DFT results

Si4CSn3 [R3m] (pressurized to 2 GPa) was studied in PBEsol, where its average DOS within approximately ±0.2 eV of the Fermi level equals 0.232 states/eV per atom.

Within HISS, Mn3Al2B2 [Cmmm] (NSP calculation) (remark: doubtful: it includes the strain energy of another functional's geometry) is found to have a total energy relative to the ferromagnetically initialized calculation of 740.4 meV per Mn atom.

NiMnSb2O8 [Cmmm] was studied in r²SCAN, where its average volume per atom equals 11 Å3/atom.

Within PBEsol+DMFT, Au7AgPdSn3 [Imm2] is found to have a largest local d moment surviving at long times in the paramagnet of 0.012 μ_B, a maximum short-time (τ = 0) d-shell moment of 0.628 μ_B and a quasiparticle mass enhancement factor m*/mb of 1.002.

Within TASK, Sn2Cd3Se2Te3 [C2/m] is found to have a calculated band gap of 0.1 eV.

CsNiRhCl6 [P-31m] (shear strain of +4.5% between the [11-20] and [1-100] directions) was studied in PBEsol+DMFT, where its largest local d moment surviving at long times in the paramagnet equals 1.821 μ_B and its maximum short-time (τ = 0) d-shell moment equals 1.867 μ_B.

CaAgPb2 [P4/nmm] was studied in HSE06 (remark: without LO-TO splitting), where its top zone-centre optical mode equals 166 cm⁻¹.

Within LDA, CdHgZnS3 [P3m1] is found to have a stiffness matrix element C13 of 63.87 GPa, a stiffness matrix element C33 of 127.5 GPa, a stiffness matrix element C44 of 11.84 GPa, a Hill-averaged Poisson ratio of 0.407, a polycrystalline P-wave velocity of 4.120 km/s and an isotropic aggregate VS of 1.628 km/s.

Within r²SCAN, AgCu3Au3In [P-6m2] is found to have an average DOS within approximately ±0.2 eV of the Fermi level of 0.212 states/eV per atom.

NaEuAg2Cu2Ge4 [C222] was studied in PBEsol, where its average volume per atom equals 19 Å3/atom.

Sr2Cu2Al [R-3m] (+2.4% biaxial strain in the (0001) plane, other dimensions held) was studied in r²SCAN+SOC, where its calculated band gap equals 0.0 eV.

Nb2CoSb [P2_1/m] was studied in r²SCAN, where its average DOS within approximately ±0.2 eV of the Fermi level equals 0.597 states/eV per atom, its spin polarization near the Fermi level equals -3.10 %, its arithmetic mean of the Voigt and Reuss shear moduli equals 69.17 GPa, its Hill-averaged Young's modulus equals 179.6 GPa, its highest spin moment of any atom equals 1.238 μ_B and its Hill-averaged Poisson ratio equals 0.298.

Within PBEsol, AlBiS2 [P2/c] is found to have a lattice parameter a of 8.408 Å, a unit cell dimension b of 3.504 Å, a unit-cell parameter c of 6.035 Å, a calculated density of 5.780 g/cm3, an average nearest-neighbor distance of 2.493 Å and an angle β between the conventional lattice vectors a and c of 104.1 deg.

Within r²SCAN, ScPt5In2 [I4/mmm] is found to have an average volume per atom of 17 Å3/atom.

Cs2Eu2AsSb [P4mm] was studied in HSE06, where its calculated band gap equals 1.5 eV.

Within r²SCAN+D3(BJ)-ATM, monoclinic Cu2SiS3 [Cc] ((001) plane strained biaxially by +3%, remaining dimensions unchanged) is found to have a directionally averaged hole effective mass (harmonic mean) of 0.876 m_0, a strain-induced change in total energy of 19.78 meV per atom and an average of the two in-plane principal stresses (tension taken as positive) of 5.701 GPa.

K2CaMn2Te4 [Cm] was studied in r²SCAN, where its highest spin moment of any atom equals 4.289 μ_B.

Within rVV10, UBi [Pm-3m] is found to have an average DOS within approximately ±0.2 eV of the Fermi level of 1.322 states/eV per atom, a ⟨vF⟩ of 1.309 10⁵ m/s, a spin polarization near the Fermi level of 77.09 %, an arithmetic mean of the Voigt and Reuss shear moduli of 23.63 GPa, a Hill-averaged Young's modulus of 63.64 GPa and a stiffness matrix element C11 of 102.0 GPa.

Al6As3Sb2Bi [C2/m] was studied in PBEsol, where its average volume per atom equals 21 Å3/atom.

Within PBEsol+SOC, Gd4BiSbO4 [P4/mmm] is found to have an average DOS within approximately ±0.2 eV of the Fermi level of 0.155 states/eV per atom, a highest spin moment of any atom of 6.729 μ_B and a highest atom-resolved orbital moment mL in absolute value of 0.030 μ_B.

In the lab, Ti2Se (Pnnm) shows a volume of 16.46 Å³/atom (diffraction). Within AM05, Ti2Se [P63/mmc] is found to have an average volume per atom of 17 Å3/atom.

NbAg2 [Immm] was studied in WC, where its average DOS within approximately ±0.2 eV of the Fermi level equals 0.558 states/eV per atom.

Within TPSS, HfPdHg2 [P4/mmm] (remark: doubtful) is found to have a ⟨vF⟩ of 4.483 10⁵ m/s.

Rb2NaZnF6 [Fm-3m] was studied in r²SCAN, where its average DOS within approximately ±0.2 eV of the Fermi level equals 0.857 states/eV per atom, its arithmetic mean of the Voigt and Reuss shear moduli equals 24.11 GPa, its Hill-averaged Young's modulus equals 61.89 GPa, its Hill-averaged Poisson ratio equals 0.283, its polycrystalline P-wave velocity equals 4.377 km/s and its isotropic aggregate VS equals 2.406 km/s.

Within HSE06, In2Ga5PSb6 [R3m] (+3.6% uniaxial strain along [0001]) is found to have a calculated band gap of 0.0 eV.

CH3F2NOS [P-1] (-1% biaxial strain in the (100) plane) was studied in HSE06+D3, where its calculated direct band gap equals 7.058 eV, its strain-induced change in total energy equals 0.214 meV per atom and its average of the two in-plane principal stresses (tension taken as positive) equals -0.092 GPa.

Within HSE06, Hf2WS2Se4 [P3m1] (remark: doubtful: it includes the strain energy of another functional's geometry) is found to have a formation energy of -1.1 eV per atom.

K2HfTaO6 [P4/mmm] (P4/mmm-ordered, unlike-pair fraction 67%) was studied in PBEsol, where its average volume per atom equals 13 Å3/atom.

Within HSE06+D3(BJ), TaF3Br [C2/m] (remark: doubtful) is found to have a directionally averaged hole effective mass (harmonic mean) of 2.156 m_0.

Nb3SbC [Cmcm] was studied in r²SCAN, where its average volume per atom equals 16 Å3/atom.

In experiments on BiNbO4 (Pnna), the optical gap is 3.08 eV (at an unstated temperature, by diffuse reflectance, on a polycrystal). BiNbO4 [Cmc21] (+1% uniaxial strain along [010]) was studied in HSE06, where its calculated band gap equals 3.6 eV.

Sr4PbO5 [I4/mmm] was studied in r²SCAN, where its average electron effective mass equals 0.23 m_0.